compound; space group; case; experiment; functional; remark; result
CdHgTe2; P3m1; at 1 GPa; -; Stillinger-Weber (force field); without LO-TO splitting; highest phonon wavenumber at q = 0 (without LO–TO splitting) 202 cm^-1
WS3; Cmce, no. 64; -; -; PBE; -; atomic volume 28.7 Å³/atom
Ni2Ti2HfSi3; Pm, no. 6; -; -; PET-OMat-S (machine-learned potential); -; "VRH shear modulus G 48.94 GPa; VRH-averaged elastic modulus E 129.9 GPa; νH 0.327; longitudinal sound speed in the polycrystalline material 5.317 km s⁻¹; isotropic aggregate VS 2.697 km s⁻¹; elastic Debye temperature θD 367.5 K"
GaAl2In3Se4Te2; -; atomically thin sheet, uniaxial Δa/a0 = +1.5%, with a the shortest lattice vector; -; PBE0@PBE; -; calculated band gap Eg 3.02 eV
AlCu; P-6m2, no. 187; [0001] axis strained uniaxially by -1.5%; -; EAM (force field); -; softest optical mode frequency at q = 0 (negative if unstable) 160.6 cm^-1
Ni3Co3FePd; P4mm, no. 99; -; -; MACE-MPA-0 (machine-learned potential); without LO-TO splitting; highest phonon wavenumber at q = 0 (without LO–TO splitting) 235 cm^-1
ZnSn3SeTe3; R3m, no. 160; -; -; PET-MAD-S 1.6 (machine-learned potential); -; atomic volume 38.9 Å³/atom
GaSb; -; -; microindentation hardness = 4.48 GPa, longitudinal speed of sound = 4.3 km/s, transverse speed of sound = 2.52 km/s, Debye temperature = 265 K (bulk value); PBE; -; "HV (empirical estimate) 4.295 GPa; longitudinal sound speed in the polycrystalline material 3.951 km s⁻¹; isotropic aggregate VS 2.317 km s⁻¹; elastic Debye temperature θD 246.1 K"
SnGaTi6; P-6m2, no. 187; -; -; PBE; -; formation energy -0.30 eV per atom
Pb2Cd2SeTe3; Pmmm; -; -; MACE-MPA-0 (machine-learned potential); -; atomic volume 31.0 Å³/atom
Ni3PdGe2Si2; Pm, no. 6; ε_biax = -0.5% in the (001) plane; -; PET-OMat-S (machine-learned potential); -; atomic volume 13.6 Å³/atom
InAlPAs; R3m; +2% biaxial strain in the (0001) plane, other dimensions held; -; PET-OMAD-S+D3(BJ) (machine-learned potential); -; "elastic strain energy 9.582 meV per atom; average in-plane stress (tensile positive) 3.092 GPa"
TaTeSe; -; atomically thin sheet; -; MACE-MPA-0 (machine-learned potential); -; formation energy -0.59 eV per atom
FeLiPO4; Fdd2, no. 43; (001)-layered antiferromagnetic order; FeLiPO4 (orthorhombic olivine, Pnma): saturation moment per atom = 0.6286 μB (single crystal, in a saturating field, 5 K, pulsed-field magnetization); LDA; -; net magnetic moment μ 0.00 μ_B/atom
ordered Ga2Sb0.5P1.5As; Cm, no. 8; ε_biax = -2% in the (001) plane; -; GFN1-xTB (tight binding); -; atomic volume 23.3 Å³/atom
Sn3Zr3N8; R-3m, no. 166; -; -; LDA (VWN); -; calculated band gap Eg 1.71 eV